First-principles data

Within GGA-PBEsol, LiCaP in P-62m (+2% biaxial strain in the (0001) plane) is found to have a lattice constant a of 7.047 Å, a lattice constant c of 4.073 Å, a density of 2.218 g/cm³, a mean distance to the nearest neighbour of 2.758 Å, a shortest distance from Li to its first shell of neighbours of 2.626 Å and a longest distance from Li to its first shell of neighbours of 3.277 Å.
CsKHCl in P4mm (-1.2% uniaxial strain along [001]) was studied in GGA-PBEsol, where its lattice constant a equals 4.373 Å, its lattice constant c equals 6.826 Å, its density equals 2.652 g/cm³, its mean distance to the nearest neighbour equals 2.890 Å, its shortest distance from H to its first shell of neighbours equals 2.662 Å and its longest distance from H to its first shell of neighbours equals 2.662 Å.
Within GGA-PBEsol, LaBiAl2O6 in I-42m, no. 121 is found to have a lattice constant a of 5.322 Å, a lattice constant c of 7.629 Å, a density of 7.651 g/cm³ and a mean distance to the nearest neighbour of 2.020 Å.
Within PBE+D3(BJ), 2H-SnS2 in P-3m1 (-2.4% uniaxial strain along [1-100]) is found to have a lattice constant a of 3.609 Å, a lattice constant c of 5.850 Å, a density of 4.532 g/cm³, a mean distance to the nearest neighbour of 2.554 Å, a shortest distance from Sn to its first shell of neighbours of 2.554 Å and a longest distance from Sn to its first shell of neighbours of 2.585 Å. As measured, unstrained SnS2 (hexagonal, P-3m1) has a density of 4.5 g/cm³. As measured, unstrained SnS2 (trigonal layered, P-3m1) has a = 3.646, c = 5.893 Å (single crystal, single-crystal XRD).
Within PBE+D3(BJ), SnZnO2 in Pm (at 2 GPa) is found to have a lattice constant a of 4.716 Å, a lattice constant b of 3.323 Å, a lattice constant c of 11.00 Å, a density of 6.258 g/cm³, a mean distance to the nearest neighbour of 2.066 Å and a shortest distance from Zn to its first shell of neighbours of 2.001 Å.
Within GGA-PBEsol, ordered Mg0.2Cd0.8O in Cm, no. 8 (at 2.5 GPa) is found to have a lattice constant a of 11.54 Å, a lattice constant b of 3.450 Å, a lattice constant c of 8.544 Å, a density of 6.207 g/cm³, a mean distance to the nearest neighbour of 2.084 Å and a shortest distance from Mg to its first shell of neighbours of 1.955 Å.
Within PBE+U, NaSrVO4 in Pnma, no. 62 is found to have a lattice constant a of 7.182 Å, a lattice constant b of 5.884 Å and a lattice constant c of 10.29 Å.
Within GGA-PBE, Cr3P in I-42m (-2% biaxial strain in the (110) plane) is found to have a lattice constant a of 9.026 Å, a lattice constant c of 4.395 Å, a density of 6.941 g/cm³, a mean distance to the nearest neighbour of 2.277 Å, a shortest distance from Cr to its first shell of neighbours of 2.229 Å and a longest distance from Cr to its first shell of neighbours of 2.958 Å. Experimentally, unstrained Cr3P (tetragonal, I-4) has a density of 6.1 g/cm³.
Within GGA-PBEsol, ZrTi5N6 in C2/m, no. 12 (+2.4% uniaxial strain along [010]) is found to have a lattice constant a of 13.13 Å, a lattice constant b of 3.091 Å, a lattice constant c of 5.993 Å, a density of 5.813 g/cm³, a mean distance to the nearest neighbour of 2.084 Å and a shortest distance from Zr to its first shell of neighbours of 2.186 Å.
CGe2Si2 in R3m, no. 160 (at 1 GPa) was studied in GGA-PBE, where its lattice constant a equals 3.599 Å, its lattice constant c equals 45.64 Å, its density equals 4.154 g/cm³, its mean distance to the nearest neighbour equals 2.147 Å and its mean distance from the C site to its 4 nearest neighbours equals 2.098 Å.
Within rev-vdW-DF2, FeSe in Cmme, no. 67 (+1.5% uniaxial strain along [010]) is found to have a lattice constant a of 5.093 Å, a lattice constant b of 5.257 Å, a lattice constant c of 5.526 Å, a density of 6.052 g/cm³, a mean distance to the nearest neighbour of 2.333 Å and a shortest distance from Fe to its first shell of neighbours of 2.333 Å. As measured, FeSe (Cmme) has a = 5.309, b = 5.331, c = 5.487 Å (50 K, neutron powder diffraction, on the paper's own axes). As measured, unstrained FeSe (P4/nmm) has a density of 6.7 g/cm³ (300 K).
Within r²SCAN, VRu2IrO8 in Imm2, no. 44 (at 10 GPa) is found to have a lattice constant a of 6.288 Å, a lattice constant b of 6.335 Å, a lattice constant c of 6.006 Å, a density of 7.958 g/cm³ and a mean distance to the nearest neighbour of 1.891 Å.
Al7P3As2Sb2 in R3m (-4.5% biaxial strain in the (0001) plane) was studied in r²SCAN, where its lattice constant a equals 3.867 Å, its lattice constant c equals 71.42 Å, its density equals 3.637 g/cm³, its mean distance to the nearest neighbour equals 2.397 Å, its shortest distance from P to its first shell of neighbours equals 2.352 Å and its longest distance from P to its first shell of neighbours equals 2.369 Å.
Within r²SCAN, CsMnI3 in P63/mmc is found to have a lattice constant a of 8.286 Å, a lattice constant c of 6.946 Å, a density of 4.572 g/cm³, a mean distance to the nearest neighbour of 3.156 Å, a shortest distance from Mn to its first shell of neighbours of 2.909 Å and a longest distance from Mn to its first shell of neighbours of 2.909 Å. Experimentally, it has a = 8.18, c = 6.95 Å (single crystal, X-ray diffraction).
Within GGA-PBE, wurtzite GaN (+1% uniaxial strain along [1-100]) is found to have a lattice constant a of 3.241 Å, a lattice constant c of 5.236 Å, a density of 5.877 g/cm³, a mean distance to the nearest neighbour of 1.971 Å, a shortest distance from N to its first shell of neighbours of 1.971 Å and a longest distance from N to its first shell of neighbours of 1.977 Å. In experiments on unstrained GaN (hexagonal, P63mc), the density is 6.1 g/cm³ (293 K). In experiments on unstrained GaN (wurtzite, P63mc), a = 3.189, c = 5.186 Å (298 K).
TaOsAgZn in P4mm, no. 99 (at 8 GPa) was studied in GGA-PBEsol, where its lattice constant a equals 3.280 Å, its lattice constant c equals 5.551 Å, its density equals 15.14 g/cm³ and its mean distance to the nearest neighbour equals 2.536 Å.